Compound & Symmetry & Case & Method & Remark & Result & experiment \\
\hline
Nb2AgS4 & P3m1, no. 156 & - & r2SCAN+rVV10 & - & sliding barrier ΔE_slide 2.86 meV Å⁻²; interlayer sliding barrier (at the harder gap if there are two) 2.86 meV Å⁻² & - \\
sigma-phase AlNb2 & - & - & r2SCAN & - & mean formation energy of a set of vacancies 2.77 eV & - \\
Zn3CdSe4 & I-42m, no. 121 & - & HSE06 & - & computed min. direct gap 2.11 eV; computed Eg (with SOC) 1.97 eV & Zn3CdSe4 (alloy, F-43m): band gap 2.46 eV (film, 15 K, photoluminescence) \\
AlAgS2(10-10) slab & P3m1, no. 156 & - & r2SCAN & may be polar & surface energy 0.5 J m-2 & - \\
ZnSiO3 & Ibam, no. 72 & sodium at an interstitial site & r2SCAN, against HSE06's band edges & relaxed again into space group Pbca, with a volume 21% smaller than its try's & EC − ED 0.47 eV; depth ΔE of the deepest defect level from the closer of Ec and Ev 0.47 eV & - \\
BiSe2 & C2/m & (001) surface & r2SCAN+rVV10 & from the mean of two unlike faces & E_vac − E_CBM (semilocal DFT) 3.96 eV; semilocal IP 4.81 eV & - \\
CoSr2TeO6 & P2_1/c, no. 14 & - & a search for hops corrected in HSE06 (with a learned potential, which alone relaxed some or all structures) & here with no correction for the supercell's size & O vacancy migration barrier along the lowest-energy path (HSE06) 1.57 eV & - \\
Al2SbAs & I-42d, no. 122 & - & r2SCAN+rVV10 & - & computed band-gap energy 1.5 eV & - \\
Ti3N2(001) slab & Immm, no. 71 & - & r2SCAN & - & surface energy 1.8 J m-2 & - \\
inverse spinel SnZn2O4 & Imma, no. 74 & - & r2SCAN+rVV10 & - & bulk modulus K 168 GPa & SnZn2O4 (inverse cubic spinel, Fd-3m): bulk modulus 150 GPa (300 K, high-pressure synchrotron powder XRD) \\
In2Pd2La & P2_1/m, no. 11 & - & r2SCAN & - & bulk modulus K 90 GPa & - \\
Au4Ca2Ba & Immm, no. 71 & - & r2SCAN+rVV10 & - & G 21 GPa; Young's modulus (Y) 56 GPa & - \\
Sc2Cu2Si3 & Cmcm & - & r2SCAN & - & E_f -0.6 eV atom⁻¹ & - \\
AlMn3Nb2(11-22) slab & P6_3/mmc, no. 194 & - & RPBE & - & RPBE ΔE_ads(*H) -0.85 eV; RPBE ΔE_ads(*Cl) -2.00 eV; RPBE adsorption energy difference E_ads(H) − E_ads(Cl) 1.15 eV & - \\
CsLuHgTe3 & Cmcm & - & HSE06 & - & computed min. direct gap 1.67 eV & - \\
Pd6Sr2As & Fm-3m, no. 225 & - & r2SCAN & - & E_f -0.7 eV atom⁻¹ & - \\
CaPt5 & P6/mmm & (21-31) surface & r2SCAN & - & surface energy 1.7 J m-2 & - \\
ThRb2Si3O9 & P6_3/m, no. 176 & - & r2SCAN & - & mean atomic volume 16 Å3/atom & volume 16.34 Å³/atom (293 K, diffraction) \\
ZnMg4Se5 & P2_1, no. 4 & - & HSE06 & - & net magnetization 0.0 μB per atom & - \\
NaGe3P3 & Pmc2_1, no. 26 & - & r2SCAN & - & bulk modulus K 33 GPa & - \\
ThPdAl & P-62m & (11-21) surface & r2SCAN & - & energy of fluorine adsorption with the regularized-restored SCAN (r²SCAN) functional -2.597 eV & - \\
AlB2-type Zn2Sc & - & - & r2SCAN & - & G 60 GPa; Young's modulus (Y) 146 GPa & - \\
Ta8Y8CaSr15O48 & I-4, no. 82 & - & r2SCAN & - & E_f -3.5 eV atom⁻¹ & - \\
GaIn3O6 & Ia-3, no. 206 & - & r2SCAN & - & E_f -1.9 eV atom⁻¹ & - \\